Computed values

Crystal & Symmetry & Case & Method & Result & experiment \\
\hline
NbW$_{3}$O$_{8}$ & Cmmm & uniaxial strain ε = +1.5% along [001] & PBEsol & cell parameter along the c axis 5.593 Å & - \\
delafossite LuAgO$_{2}$ & R$\bar{3}$m & uniaxial strain ε = +1% along [11$\bar{2}$0] & PBEsol & cell parameter along the c axis 18.46 Å; mass density 8.436 g/cm³; avg. NN distance r$_{NN}$ 2.086 Å; shortest Lu–neighbor distance in the first coordination shell 2.219 Å; largest Lu–ligand distance in the first coordination shell 2.227 Å; mean transverse normal strain -0.227 % & unstrained LuAgO2 (R-3m): a = 3.409, c = 18.588 Å (powder XRD) \\